* SiC2N4 in Pn-3m: PET-MAD-S 1.6+D3(BJ) (machine-learned potential) atomic volume 20.7 Å³/atom
* Pd2AuIn in P4/mmm: LDA atomic volume 15.9 Å³/atom
* GeAs2Te4 in R-3m, uniaxially strained by -3.6% along [1-100]: rVV10 atomic volume 28.9 Å³/atom
* Ti2AgCu in P4mm: BEEF-vdW atomic volume 16.1 Å³/atom
* HfNiBi in F-43m: PBEsol atomic volume 19.7 Å³/atom
* WAl5 in R-3c: PET-OMAD-S (machine-learned potential) atomic volume 15.2 Å³/atom
* Ba3HfZrTiO9 in P3m1: PBEsol atomic volume 13.8 Å³/atom
* SrO2 in Cmcm: HSE06 atomic volume 17.4 Å³/atom [observed: SrO2 (I4/mmm): volume 13.76 Å³/atom (diffraction)]
* 1T-HfSe2 in P-3m1, at 2 GPa: HSE06+D3(BJ) atomic volume 22.4 Å³/atom
* TiNi2 in Cmcm: r2SCAN atomic volume 12.1 Å³/atom
* ordered Hf1.5Zr0.5Mo3Cr in R3m: r2SCAN atomic volume 17.2 Å³/atom
* BaSr2Pb3S6 in C2/m: MACE-MPA-0+D3(BJ) (machine-learned potential) atomic volume 27.5 Å³/atom